Simulation summary

Q: What does MACE-MPA-0 (machine-learned potential) give for In$_4$BP$_5$ (I$\bar{4}$m2)?
A: The Hill shear modulus is 29.34 GPa, the Hill Young's modulus E$_H$ is 78.03 GPa, the second-order elastic constant C$_{11}$ is 124.5 GPa, the second-order elastic constant C$_{12}$ is 40.91 GPa, the second-order elastic constant C$_{13}$ is 63.95 GPa and the second-order elastic constant C$_{33}$ is 102.0 GPa.

Q: What does HSE06 give for SrMoS$_3$ (Pm$\bar{3}$m)?
A: The N(E) within ~0.2 eV of E$_F$ is 0.430 states/eV per atom.

Q: What does MACE-MPA-0 (machine-learned potential) give for orthorhombic lanthanum tantalate?
A: The V/N is 14 A^3/atom.
In experiments on LaTaO4 (Cmc21), the volume is 13.61 Å³/atom (diffraction).

Task: estimate the r2SCAN result for Hf$_3$ZrC$_2$S$_2$ (P$\bar{6}$m2) (20% unlike-species pairs, P$\bar{6}$m2 ordering).
Answer: calculated bandgap energy 0.0 eV

Q: What does r2SCAN give for Ir$_6$NiRu (Cmmm) ((001) in-plane biaxial strain of +1.2%)?
A: The lattice parameter a is 5.453 Å, the lattice constant b is 7.707 Å, the cell length c is 5.343 Å, the ρ is 19.42 g/cm3, the mean nearest-neighbour (NN) spacing is 2.665 Å and the shortest Ru nearest-neighbour distance is 2.671 Å.

Task: estimate the PBEsol result for Rb$_2$PbCd$_2$Se$_4$ (C2/m) (at 6 GPa).
Answer: E$_{onset}$ (α = 10 μm⁻¹) 2.482 eV, spectral reflectance at 589 nm 30.07 %, refractive index at a wavelength of 589 nm 3.407, k (589 nm) 0.254, refractive index at a wavelength of 193 nm 1.542 and k (193 nm) 2.140

Q: What does r2SCAN give for Mo$_4$S$_2$Te$_3$Se$_3$ (Pm) (remark: doubtful: it includes the strain energy of another functional's geometry)?
A: The E$_f$ is -0.6 eV/atom.

Q: What does HSE06 give for Hf$_2$Zr$_2$Pt$_3$Au (P1) (remark: doubtful: it includes the strain energy of another functional's geometry)?
A: The E$_f$ is -0.9 eV/atom.

Task: estimate the r2SCAN+D3(BJ) result for Hf5Se9Te (P3m1) (-1% biaxial strain in the (0001) plane).
Answer: N(E) within ~0.4 eV of E$_F$ 0.148 states/eV per atom, total energy per atom referenced to zero strain 2.495 meV/atom and ⟨σ$_∥$⟩ (tension positive) -1.468 GPa

Task: estimate the MACE-MPA-0 (machine-learned potential) result for Mn$_4$FePtNi$_4$ (P4mm).
Answer: Hill shear modulus 41.42 GPa, Hill Young's modulus E$_H$ 113.0 GPa, second-order elastic constant C$_{11}$ 183.0 GPa, second-order elastic constant C$_{12}$ 100.3 GPa, second-order elastic constant C$_{13}$ 146.9 GPa and second-order elastic constant C$_{33}$ 154.6 GPa

Task: estimate the PBEsol result for MnMoPtNi (Pmmm) (remark: doubtful).
Answer: V/N 13 A^3/atom

Q: What does MACE-MPA-0 (machine-learned potential) give for In7P3As3Sb (Imm2) (+3.38% shear strain between [100] and [001])?
A: The total energy per atom referenced to zero strain is 3.242 meV/atom and the τ$_{shear}$ is 1.057 GPa.

Task: estimate the B3PW91 result for MgHfN$_2$ (P3m1).
Answer: calculated lowest direct bandgap 4.811 eV

Task: estimate the HSE06+D3 result for CBr$_4$ (carbon tetrabromide) (I$\bar{4}$2m).
Answer: calculated bandgap energy 4.3 eV

Q: What does r2SCAN give for La$_2$Zn$_5$Al$_3$ (P$\bar{4}$m2) (at 1.5 GPa) (remark: doubtful)?
A: The N(E) within ~0.2 eV of E$_F$ is 0.364 states/eV per atom.

Task: estimate the PBEsol result for Sb$_2$O$_5$ (antimony pentoxide) (C2/c).
Answer: E$_f$ -1.3 eV/atom
In experiments on Sb2O5 (C2/c), the formation enthalpy is -234 kcal/mol (298 K).